{"formula": "Hg₁₂S₁₄Sr₃Te", "sg": "C2, #5", "xc": "r2SCAN+rVV10", "volume per atom [A^3/atom]": 25.6}
{"formula": "cubic perovskite BaO₃Ti", "experiment": "volume = 12.89 Å³/atom (diffraction)", "xc": "HSE06", "volume per atom [A^3/atom]": 12.6}
{"formula": "Ga₂GeZr", "sg": "Cmcm, #63", "xc": "r2SCAN", "volume per atom [A^3/atom]": 17.7}
{"formula": "Bi₂S₂Te", "sg": "R3m, #160", "xc": "r2SCAN+rVV10", "volume per atom [A^3/atom]": 28.8}
{"formula": "B₈Hf₃Hg₂NPbSc₃", "sg": "P31m, #157", "xc": "r2SCAN", "volume per atom [A^3/atom]": 13.4}
{"formula": "Au₅K", "sg": "P6/mmm, #191", "experiment": "volume = 20.75 Å³/atom (diffraction)", "xc": "PBEsol", "volume per atom [A^3/atom]": 20.8}
{"formula": "Nb₂Si₆Ti", "sg": "C222, #21", "xc": "r2SCAN", "volume per atom [A^3/atom]": 14.4}
{"formula": "CaPbS₂", "sg": "R3̄m, #166", "xc": "r2SCAN+rVV10", "volume per atom [A^3/atom]": 24.7}
{"formula": "F₂Ge₃Se₅", "sg": "C222₁, #20", "xc": "HSE06+D3", "volume per atom [A^3/atom]": 23.4}
{"formula": "ilmenite-type MgSnO3", "sg": "R-3", "xc": "HSE06+D3", "volume per atom [A^3/atom]": 11.0}
{"formula": "HfMo₂O₆", "sg": "P2₁/c, #14", "xc": "r2SCAN", "volume per atom [A^3/atom]": 11.5}
{"formula": "CsPt3In4", "sg": "P4/mmm", "xc": "r2SCAN", "volume per atom [A^3/atom]": 26.5}
{"formula": "AsCa₁₆La₇O₄₈Sb₈", "sg": "P1, #1", "xc": "r2SCANh", "volume per atom [A^3/atom]": 13.9}
{"formula": "Au₂Be₃Ca₄N₄", "sg": "Amm2, #38", "xc": "r2SCAN", "volume per atom [A^3/atom]": 16.1}
{"formula": "Ag₂BiCl₂F₃", "sg": "P1̄, #2", "xc": "HSE06", "volume per atom [A^3/atom]": 23.9}
{"formula": "MgP4", "sg": "P21/c", "experiment": "volume = 19.46 Å³/atom (diffraction)", "xc": "r2SCAN+rVV10", "volume per atom [A^3/atom]": 19.5}
{"formula": "Na₈O₂₄S₆Si", "sg": "P3̄, #147", "xc": "r2SCAN+rVV10", "volume per atom [A^3/atom]": 12.5}
{"formula": "Hf₁₁N₄₀TaZn₁₉Zr₈", "sg": "Cm, #8", "xc": "r2SCAN", "volume per atom [A^3/atom]": 12.2}
{"formula": "Mg3As2", "sg": "I-42d", "experiment": "Mg3As2 (Pn-3m): volume = 22.70 Å³/atom (diffraction)", "xc": "r2SCAN+rVV10", "volume per atom [A^3/atom]": 23.6}
{"formula": "I₁₂NiSc₇", "sg": "R3̄, #148", "xc": "r2SCAN+rVV10", "volume per atom [A^3/atom]": 32.0}
{"formula": "As₂CsRu₄Si₂", "sg": "P4/mmm, #123", "xc": "r2SCAN", "volume per atom [A^3/atom]": 19.0}
{"formula": "CdI2-type HfTe₂", "xc": "r2SCAN+D4", "volume per atom [A^3/atom]": 31.5}
{"formula": "SbTe₅", "sg": "C2, #5", "xc": "r2SCAN+D4", "volume per atom [A^3/atom]": 35.5}
{"formula": "zinc-blende CRu", "xc": "r2SCAN", "volume per atom [A^3/atom]": 11.6}
{"formula": "PbS", "sg": "Cmcm, #63", "experiment": "PbS (Fm-3m): volume = 26.06 Å³/atom (250 K, diffraction)", "xc": "optB86b-vdW", "volume per atom [A^3/atom]": 25.9}
{"formula": "O₁₆Si₅Zn₆", "sg": "I4̄3m, #217", "xc": "r2SCAN", "volume per atom [A^3/atom]": 13.0}
{"formula": "MgNb₃O₆", "sg": "P6₃22, #182", "xc": "r2SCAN", "volume per atom [A^3/atom]": 11.8}
{"formula": "Ag₃GaKO₁₂Ta₃", "sg": "P2₁/m, #11", "xc": "r2SCAN", "volume per atom [A^3/atom]": 11.7}
{"formula": "AlCo₄Fe₆Mn", "sg": "P4/nmm, #129", "xc": "r2SCAN", "volume per atom [A^3/atom]": 11.5}
{"formula": "CNb₂Zn", "sg": "P6₃/mmc, #194", "xc": "r2SCAN", "volume per atom [A^3/atom]": 14.5}
{"formula": "InO₃Sb", "sg": "R3̄, #148", "xc": "vdW-DF3-opt2", "volume per atom [A^3/atom]": 16.8}
{"formula": "HgW2Se2S2", "sg": "P-3m1", "xc": "r2SCAN", "volume per atom [A^3/atom]": 21.5}